According to r2SCAN+rVV10, CuNbI2Cl6 (Cm) has a volume of 28.0 Å³ per atom.

At the r2SCAN meta-GGA level, Rb3Gd2O5 (P2/m) shows a net magnetic moment of 0.00 μB per atom.

At the r2SCAN meta-GGA level, Tl6UO12 (R-3) shows an energy above competing phases of 1 meV/atom.

According to r2SCAN+rVV10, BiSnBr2 (P2_1/m) has a volume of 33.7 Å³ per atom.

According to r2SCAN meta-GGA, Na2SnTeO6 (P-31c) has a volume of 13.2 Å³ per atom. In the lab, Na2SnTeO6 (P21/c) shows a volume of 11.35 Å³/atom (diffraction).

According to r2SCAN meta-GGA, Si2BON3 (P2_1/m) has a theoretical band gap of 4.75 eV.

According to DFT (PBE), RbClO3 (P2_13) has a volume of 22.4 Å³ per atom. As measured, RbClO3 (R3m) has a volume of 17.51 Å³/atom (diffraction).

At the PBE+U level, PbFe2F6 (C2/c) (remark: the magnetic order is undecided) shows a net magnetic moment of 0.00 μB per atom.

At the r2SCAN+rVV10 level, K2CoMn2S4 (C222) shows a net magnetic moment of 0.00 μB per atom.

At the r2SCAN meta-GGA level, NiCuZn2 (I4/mmm) shows a volume of 12.0 Å³ per atom.

At the r2SCAN meta-GGA level, TaV3Fe2B4 (Amm2) shows a volume of 9.9 Å³ per atom.

At the r2SCAN meta-GGA level, Ni3GeP2 (Cmc2_1) shows a centre of the filled Ni d states of -2.95 eV.

According to r2SCAN+U, Fe2OF4 (P2/m) has a formation energy of -2.38 eV per atom.

At the r2SCAN meta-GGA level, InAsO3 (R3m) shows a formation energy of -1.52 eV per atom.

At the a test of r2SCAN+rVV10's magnetic order (no splitting calculated) level, α-MnSe (Fm-3m) shows a mean altermagnetic splitting in HSE06 of 0.000 eV.

At the r2SCAN meta-GGA level, HfGa2-type TiAl2 shows a shear modulus of 90 GPa and a Young's modulus of 215 GPa.

According to r2SCAN+rVV10, Cd3PI3 (Pm) has a net magnetic moment of 0.00 μB per atom.

At the r2SCAN meta-GGA level, YIrSn (Pnma) shows a formation energy of -0.91 eV per atom.

At the r2SCAN+rVV10 level, K3Sb (P6_3/mmc) shows a formation energy of -0.55 eV per atom. As measured, K3Sb (P63/mmc) has a formation enthalpy of -180 kJ/mol (298 K, thermochemical tables).

At the r2SCAN+rVV10 level, Rb2UHfSe6 (Fm-3m) (spin polarization neglected) shows a density of 5.94 g/cm³ and a cohesive energy of 4.41 eV/atom.

According to HSE06 hybrid DFT, BeF2 (Immm) has a theoretical least direct gap of 9.87 eV.

At the LAK level, SrZn2P2 (P-3m1) shows a volume of 21.2 Å³ per atom.

According to r2SCAN+U+rVV10, CoSb2O3Br2 (P-1) has a net magnetic moment of 0.00 μB per atom.

At the DFT (PBE) level, BeAlB (P-62m) shows a theoretical band gap of 0.00 eV.